First-principles data

At the DFT-PBEsol level, SiPbN2F2 [Cmmm, #65] (at 5 GPa) shows a unit-cell edge length a of 6.200 angstrom, a length of lattice vector b of 7.401 angstrom, a c lattice constant of 2.963 angstrom, a calculated density of 7.361 g cm⁻³, a mean distance to the closest neighbouring atom of 1.881 angstrom and a volumetric strain of -3.072 %.

At the DFT (LDA) level, CrPtTe4 [P2/m, #10] shows a net magnetic moment μ of 0.45 μB per atom.

According to DFT-PBEsol, CrFeHgZn [P4mm] (at 2 GPa) (remark: not the ground state) has a unit-cell edge length a of 3.089 angstrom, a c lattice constant of 6.058 angstrom, a calculated density of 10.74 g cm⁻³, a mean distance to the closest neighbouring atom of 2.600 angstrom, a shortest Fe–X distance (X in the first shell) of 2.528 angstrom and a maximum first-shell Fe–neighbour separation r_max of 2.749 angstrom.

According to DFT-r2SCAN, elemental iron [Fm-3m, #225] (remark: doubtful) has an elastic constant C44 of 269.5 GPa, a Poisson's ratio (Hill) of 0.254, a longitudinal acoustic velocity (polycrystalline average) of 7.761 km s⁻¹, a v_t (polycrystal) of 4.458 km s⁻¹ and an elastic Debye temperature θ_D of 685.7 K. When Fe (Im-3m) is measured, the transverse speed of sound is 3.325 km/s (298 K). When Fe (bcc, Im-3m) is measured, the longitudinal speed of sound is 5912 m/s, or 5.912 km/s (polycrystal). When Fe (α, Im-3m) is measured, the Debye temperature is 467 K (bulk). When Fe (α, bcc, Im-3m) is measured, the Poisson's ratio is 0.29.

According to DFT-PBEsol, Zn2Hg2Se3Te [Pm, #6] (+2.4% uniaxial strain along [100]) has an average volume per atom of 27.0 Å^3/atom.

At the MACE-MPA-0 (machine-learned potential) level, LiBiTi2O6 [P4/mmm, #123] shows a shear modulus (VRH average) of 74.16 GPa, a polycrystalline Young's modulus (Hill) of 194.0 GPa, an elastic constant C11 of 285.6 GPa, an elastic constant C12 of 90.40 GPa, an elastic constant C13 of 117.0 GPa and an elastic constant C33 of 301.3 GPa.

According to DFT-PBEsol, ordered Sn0.5Ge0.5 [P3m1, #156] (+1.2% biaxial strain in the (0001) plane) has a unit-cell edge length a of 4.360 angstrom, a c lattice constant of 14.13 angstrom, a calculated density of 5.463 g cm⁻³, a mean distance to the closest neighbouring atom of 2.621 angstrom, a shortest Sn–X distance (X in the first shell) of 2.645 angstrom and a maximum first-shell Sn–neighbour separation r_max of 2.807 angstrom.

According to DFT-PBEsol, ordered Pd2Ge0.5Si0.5 [P-6m2, #187] has an average DOS within approximately ±0.2 eV of the Fermi level of 0.471 states/eV per atom.

At the SCAN level, Li2H2SeO5 [P21, #4] (remark: doubtful) shows a hole eff. mass (directional harmonic avg.) of 6.353 mₑ.

At the SevenNet-l3i5 (machine-learned potential) level, AuInSeTe [P3m1, #156] shows an average volume per atom of 31.8 Å^3/atom.

According to PBE+U, Mn2Ru2O7 [Fd-3m, #227] has an average volume per atom of 11.3 Å^3/atom.

At the r2SCAN+rVV10 level, AlBCTe [P3m1, #156] shows an average DOS within approximately ±0.2 eV of the Fermi level of 0.253 states/eV per atom and an average Fermi velocity of 10.11 10⁵ m/s.